Simulation summary

When Au4 Cu2 O3 in P3̄m1, No. 164 is calculated with r2SCAN, the volume is 13.4 Å³ per atom.

When C1 Co1 La1 in P4₂/mmc, No. 131 is calculated with r2SCAN, the volume is 17.6 Å³ per atom.

We ran r2SCAN on O1 Ru1 Ti2 in P4/nmm, No. 129 and found that its volume is 13.0 Å³ per atom.

When Cu3 La1 Sb2 in Cmcm, No. 63 is calculated with r²SCAN+rVV10, the volume is 19.9 Å³ per atom.

We ran r²SCAN+rVV10 on Hg1 Sn1 Sr2 in Fm3̄m, No. 225 and found that its volume is 32.0 Å³ per atom.

We ran r²SCAN+rVV10 on O7 Pd1 Ta2 in Pnna, No. 52 and found that its volume is 11.4 Å³ per atom.

When Cu1 Ir1 Si2 in P3̄m1, No. 164 is calculated with r2SCAN, the volume is 14.2 Å³ per atom.

We ran r2SCAN on Al1 N4 Y3 in Cmcm, No. 63 and found that its volume is 13.8 Å³ per atom.

When Ni2CrRuO6 in R-3 is calculated with r²SCAN+U, the volume is 10.1 Å³ per atom.

We ran r2SCAN on ScMn2Si in C2 and found that its volume is 15.4 Å³ per atom.

We ran r²SCAN+U+rVV10 on Y2CoSnO6 in P21/m and found that its volume is 12.0 Å³ per atom.

We ran r2SCAN on K2 Po4 Rb2 Zr1 in P4̄2c, No. 112 and found that its volume is 47.6 Å³ per atom.

When NiAs2S4 in C2/m is calculated with r²SCAN+rVV10, the volume is 20.9 Å³ per atom.

We ran r²SCAN+rVV10 on As2 Hg1 O6 in P3̄1m, No. 162 and found that its volume is 11.4 Å³ per atom. Experiment gives As2 Hg1 O6 (P-31m) a volume of 11.28 Å³/atom (293 K, diffraction).

We ran r2SCAN on LiMgIrH6 in P-43m and found that its volume is 8.1 Å³ per atom.

We ran r²SCAN+rVV10 on Rh2ZrS5 in P-1 and found that its volume is 18.9 Å³ per atom.

We ran r2SCAN on V3FeCoPd2Zn in P4mm and found that its volume is 13.2 Å³ per atom.

When Ba3IrO5 in C2/c is calculated with r2SCAN, the volume is 16.9 Å³ per atom.

We ran r2SCAN on Cu2 O5 Ti2 in C2/m, No. 12 and found that its volume is 14.6 Å³ per atom.

We ran optB86b-vdW on Au1 Se2 in P2/c, No. 13 and found that its volume is 22.3 Å³ per atom.

We ran r2SCAN on Ba1 La1 N3 Sn2 in Cmcm, No. 63 and found that its volume is 19.9 Å³ per atom.

When As6 Ge3 S1 in C2/m, No. 12 is calculated with r²SCAN+rVV10, the volume is 23.7 Å³ per atom.

When Ga1 Si1 in C222₁, No. 20 is calculated with r2SCAN, the volume is 20.1 Å³ per atom.

We ran r2SCAN on Al1 Ge2 N3 in Pca2₁, No. 29 and found that its volume is 12.6 Å³ per atom.

When Nb1 O4 Os1 in P2₁/c, No. 14 is calculated with r2SCAN, the volume is 11.2 Å³ per atom.

We ran r²SCAN+rVV10 on PmTaBr8 in P-1 and found that its volume is 32.3 Å³ per atom.

We ran r2SCAN on Li2 Nb3 O3 in I4/mmm, No. 139 and found that its volume is 11.6 Å³ per atom.

We ran r2SCAN on Ca1 Cl6 Hg2 in P3̄1m, No. 162 and found that its volume is 26.5 Å³ per atom.

When Al1 C1 O4 in P1̄, No. 2 is calculated with r²SCAN+rVV10, the volume is 12.8 Å³ per atom.

We ran r²SCAN+rVV10 on Cu5Te2F in P321 and found that its volume is 18.0 Å³ per atom.

When In2 N4 Sr1 Zr1 in I4̄2m, No. 121 is calculated with r2SCAN, the volume is 16.8 Å³ per atom.

When Ruddlesden-Popper Ba₂ZrO₄ is calculated with r²SCANh, the volume is 16.9 Å³ per atom. In experiments on it, the volume is 17.16 Å³/atom (diffraction).